DFT results

crystal	symmetry	case	theory	remark	result	measured
Ge3Sb2Se2Te4	Cm	neutral Sb on the Se site (Sb_Se) (site 1 of 2), 33-atom cell	rVV10	doubtful: it relaxed to a cell whose proportions differ from the given one's by over 8%	D(E) averaged from about 0.4 eV below to about 0.4 eV above EF 0.203 states/eV per atom	-
La5Al2Sn	I4/mcm	-	BEEF-vdW	-	D(E) averaged from about 0.4 eV below to about 0.4 eV above EF 1.201 states/eV per atom	-
Nb3ReSe8	-	neutral Se vacancy (V_Se) (site 2 of 4) in a sheet, 36-atom cell	DFT (PBEsol)	-	D(E) averaged from about 0.4 eV below to about 0.4 eV above EF 0.460 states/eV per atom; net spin magnetic moment per cell 0.000 μB; max. atomic spin moment ms 0.000 μB	-
β-LiPb	Pm-3m	-	HSE06 hybrid DFT	-	D(E) averaged from about 0.4 eV below to about 0.4 eV above EF 0.314 states/eV per atom	-
ordered Ta0.5Nb0.5C	R3m	neutral C vacancy (V_C) (site 2 of 2), 28-atom cell	r2SCAN meta-GGA	-	D(E) averaged from about 0.4 eV below to about 0.4 eV above EF 0.251 states/eV per atom	-
Ta2Nb2MoP5	P-6m2	-	HISS	-	D(E) averaged from about 0.4 eV below to about 0.4 eV above EF 0.226 states/eV per atom	-
PtAg4	R-3m	Cd substituting for Ag (next to 12 Ag), 1 in 28	DFT (PBEsol)	-	D(E) averaged from about 0.4 eV below to about 0.4 eV above EF 0.334 states/eV per atom	-
URhSn	P-62m	-	r2SCAN meta-GGA	-	D(E) averaged from about 0.4 eV below to about 0.4 eV above EF 0.922 states/eV per atom; near-EF spin polarization 63.02 %; max. atomic spin moment ms 2.227 μB	ordered moment = 2.1 μB (for U, by neutron scattering)
Ta4WC2N3	P3m1	neutral N on the C site (N_C) (next to 6 Ta), 40-atom cell	HSE06 hybrid DFT	-	D(E) averaged from about 0.4 eV below to about 0.4 eV above EF 0.205 states/eV per atom	-
CrTi3C2N2	P4mm	-	DFT (PBEsol)	-	D(E) averaged from about 0.4 eV below to about 0.4 eV above EF 0.309 states/eV per atom; max. atomic spin moment ms 1.879 μB	-
Mn4AlZn3	I4/mmm	-	DFT (PBEsol)	-	D(E) averaged from about 0.4 eV below to about 0.4 eV above EF 0.690 states/eV per atom; near-EF spin polarization -27.32 %; GH 71.24 GPa; aggregate Young's modulus Y (VRH) 181.1 GPa; maximum phonon frequency at Γ (simulation cell) 343.1 1/cm; max. atomic spin moment ms 2.689 μB	-
FeCo2Ga	Fm-3m	Au substituting for Co, 1 in 16	DFT (PBEsol)	-	D(E) averaged from about 0.4 eV below to about 0.4 eV above EF 0.637 states/eV per atom; near-EF spin polarization -38.32 %; net spin magnetic moment per cell 40.77 μB; max. atomic spin moment ms 2.800 μB	-